With MACE-MPA-0 (machine-learned potential), we obtain for PbGeTeO$_{6}$ in P$\bar{6}$c2, #188 a G$_{VRH}$ of 39.62 GPa, an aggregate Young's modulus Y (VRH) of 104.1 GPa, a c$_{11}$ of 196.5 GPa, a c$_{12}$ of 95.94 GPa, a c$_{13}$ of 43.21 GPa and a c$_{33}$ of 123.7 GPa.
Calculations on AgIrPt$_{4}$Al$_{8}$ in P2/m, #10 with HSE03 yield a DOS within ~0.4 eV of E$_{F}$ of 0.224 states/eV per atom.
Calculations on PtFe15 in Pm-3m (+0.5% uniaxial strain along [001]) with MEAM (force field) yield an average volume per atom of 12.0 Å³/atom.
With r2SCAN+rVV10, we obtain for Co2Fe5Ni5 in C2/m a total magnetic moment per atom of 1.79 μ_B/atom.
Calculations on CoCu in R$\bar{3}$m, #166 (at 10 GPa) with DFT-PBEsol yield an average volume per atom of 10.4 Å³/atom.
With rVV10, we obtain for C$_{28}$H$_{16}$N$_{2}$ in C2/c, #15 (at 4.5 GPa) an average volume per atom of 8.4 Å³/atom. In the lab, C28H16N2 (C2/c) at ambient pressure shows a volume of 10.38 Å³/atom (190 K, diffraction).
Calculations on Rh$_{3}$Ni$_{3}$Cu$_{2}$Al$_{8}$ in P4/mmm, #123 with HSEsol yield a calculated E$_{gap}$ of 0.00 eV.
Calculations on Ti6InBi in Pm-3 with DFT-PBEsol yield an average volume per atom of 17.7 Å³/atom.
With r2SCAN+rVV10, we obtain for Cs$_{3}$Ag$_{2}$I in P4/mmm, #123 (uniaxially strained by +3% along [100]) a calculated smallest valence-to-conduction band gap at the same k-point of 1.253 eV.
With MACE-MPA-0 (machine-learned potential), we obtain for Cu$_{2}$HgSiO$_{4}$ in Pmn2$_{1}$, #31 (uniaxially strained by -2.25% along [010]) a strain energy of 1.073 meV atom⁻¹ and a tension-positive uniaxial stress of -1.250 GPa.
With DFT (r2SCAN), we obtain for GeS2 in P42/nmc (at 2 GPa) a calculated E$_{gap}$ of 1.67 eV. Experiment gives GeS2 (phase not stated) at ambient pressure a band gap of 3.4 eV.
With TPSS, we obtain for LaTa$_{2}$Ge$_{2}$ in I4/mmm, #139 a calculated E$_{gap}$ of 0.00 eV.